DFT results

| Crystal | Symmetry | System | Method | Remark | Result | expt. |
|---|---|---|---|---|---|---|
| cubic LiHgP | F-43m | ε_biax = +1% in the (111) plane | DFT (LDA) | doubtful: the k-mesh, or the interpolation on it, may be too coarse; without LO-TO splitting | ω_max(Γ) 271 1/cm | - |
| orthorhombic CrScF5 | Immm | - | MACE-MPA-0 (machine-learned potential) | - | lowest optical phonon frequency at Γ (imaginary shown as negative) -166.4 1/cm | - |
| tetragonal YTaO4 (yttrium tantalate) | P-4m2 | - | DFT-r2SCAN | - | hole effective mass (harmonic mean over directions) 1.422 mₑ | - |
| PtNiCu2 | R3m | - | EAM (force field) | - | Voigt–Reuss–Hill shear modulus 47.73 GPa; VRH-averaged elastic modulus E 128.8 GPa; elastic modulus C11 224.3 GPa; elastic modulus C12 113.6 GPa; elastic modulus C13 90.26 GPa; elastic modulus C33 240.5 GPa | - |
| tetragonal TaSbO5 | I4mm | at 3 GPa | PBE0@PBE | - | theoretical smallest direct gap 4.659 eV | - |
| tetragonal Cs2AgAsCl6 | P4/mmm | - | PET-MAD-S 1.6 (machine-learned potential) | - | elastic modulus C44 10.85 GPa; Poisson's ratio (Voigt–Reuss–Hill average) 0.284; v_L (polycrystal) 3.451 km/s; transverse acoustic velocity v_T in polycrystalline form 1.896 km/s; elastic Debye temperature θ_D 205.6 K | - |
| WMoS2Se2 | P3m1 | - | GLLB-SC | - | electron effective mass m* 0.58 mₑ | - |
| orthorhombic LiAuS | Fddd | ε_biax = +2% in the (100) plane | PET-OMat-S+D3(BJ) (machine-learned potential) | - | cell volume per atom 18 Å^3/atom | unstrained LiAuS (Fddd): volume = 18.69 Å³/atom (153 K, diffraction) |